DFT results

formula, symmetry, case, theory, remark, result, experimental value
Ni₄GeSi₃, Pm, "+2.4% biaxial strain parallel to (010), zero out-of-plane strain", SevenNet-l3i5 (machine-learned potential), -, E(ε) − E(0) 14.52 meV per atom; average in-plane stress (tensile positive) 7.274 GPa, -
VPO₃, R3m, -, CHGNet 0.3.0 (machine-learned potential), not the ground state; doubtful: it relaxed to a cell whose proportions differ from the given one's by over 8%, elastic stiffness constant C11 87.47 GPa; elastic stiffness constant C12 66.95 GPa; elastic stiffness constant C13 33.83 GPa; elastic stiffness constant C33 65.65 GPa; elastic stiffness constant C44 -2.40 GPa; frequency of the highest optical mode at Γ in the computed cell 725.9 1/cm, -
TaNb₃As₂Bi₂, Pmm2, uniaxial strain ε = +3% along [001], PBEsol, -, atomic volume 20.0 Å^3/atom, -
Ga₂NAs, R3m, [112̄0]–[0001] shear strain: +1.5%, PBE, -, nearest-neighbor distance averaged over all atoms 2.113 Å; shortest As nearest-neighbour distance 2.363 Å; longest As bond length in the first coordination shell 2.485 Å, -
TiVW2N2, C2221, -2% biaxial strain in the (001) plane, r2SCAN, -, atomic volume 11.2 Å^3/atom, -
MoTaTi₂Se₈, Pmm2, -2.4% biaxial strain parallel to (010), rev-vdW-DF2, -, lattice parameter a 3.344 Å; unit-cell edge length b 12.90 Å; cell parameter along the c axis 5.800 Å; density ρ 6.666 g/cc; nearest-neighbor distance averaged over all atoms 2.549 Å; shortest Se nearest-neighbour distance 2.540 Å, -
Ti₄CN₃, R3̄m, +1.5% biaxial strain parallel to (0001), CHGNet 0.3.0 (machine-learned potential), -, atomic volume 9.9 Å^3/atom, -
TaScCl₈, P2, -, PBE+D3(BJ), doubtful, electron effective mass m* 2.79 mₑ, -
NbMo3, P2/m, -, PBEsol, -, mean Nb-site bond distance (CN = 8) 2.742 Å, -
TaLaO₄, Pmn2₁, -, PBE, -, atomic volume 24.6 Å^3/atom, TaLaO4 (Cmc21): volume = 13.72 Å³/atom (diffraction)
Ni₅Co₃Si₈, Pm, "+2% strain along [001], no Poisson relaxation", LAK, -, mean density of states in a window of roughly ±0.4 eV centred on E_F 0.311 states/eV per atom, -
InI, Cmcm, -, r2SCAN, without LO-TO splitting, top zone-centre optical mode 82 1/cm, -
Si₃As₄, P31c, -, HSEsol, -, calculated minimum vertical band gap 0.696 eV, -
Cu₄PtPdCo₂, P4mm, -, LAK, -, mean density of states in a window of roughly ±0.2 eV centred on E_F 0.668 states/eV per atom; degree of spin polarisation around E_F -57.45 %; largest local magnetic moment (spin contribution) 2.188 μ_B, -
GaAlAg₂Se₄, I4̄, -, PBE, doubtful, mean clamped-ion dielectric constant 8.320, -
Li2HgGeO4, C2221, -, PBEsol, -, bulk modulus B 69 GPa, -
MnNi2Al, Fm-3m, +1.5% uniaxial strain along [001], SevenNet-0 (machine-learned potential), -, atomic volume 12.1 Å^3/atom, -
Ta₂NbTi₂C₅, R3m, uniaxial strain ε = -3% along [11̄00], LAK, -, mean density of states in a window of roughly ±0.2 eV centred on E_F 0.260 states/eV per atom, -
Mo5Si3, P63/mcm, -, r2SCAN, -, mean density of states in a window of roughly ±0.4 eV centred on E_F 0.777 states/eV per atom, -
cubic GaAs, -, -, PBE, -, E_form -0.35 eV/atom, formation enthalpy = -0.369 eV/atom (298 K)
GeSiO₄, I4₁md, +0.5% biaxial strain parallel to (001), PBEsol, -, lattice parameter a 6.126 Å; cell parameter along the c axis 5.561 Å; density ρ 5.242 g/cc; nearest-neighbor distance averaged over all atoms 1.790 Å; shortest Ge nearest-neighbour distance 1.869 Å; longest Ge bond length in the first coordination shell 1.891 Å, -
Ga5AlN3Sb3, Pm, -1% biaxial strain in the (010) plane, PBE, -, longest Al bond length in the first coordination shell 1.976 Å, -
NiTiSi₂, P4/mmm, -, LDA (VWN), -, mean density of states in a window of roughly ±0.2 eV centred on E_F 0.473 states/eV per atom; average Fermi velocity 4.310 10⁵ m/s, -
GeC₅, P3m1, +2.4% biaxial strain parallel to (0001), PBEsol, -, frequency of the lowest Γ-point optical mode (negative values denote imaginary frequencies) 221.8 1/cm; mean clamped-ion dielectric constant 7.412; directionally averaged long-wavelength refractive index 2.723; optical birefringence (extraordinary minus ordinary) -0.045, -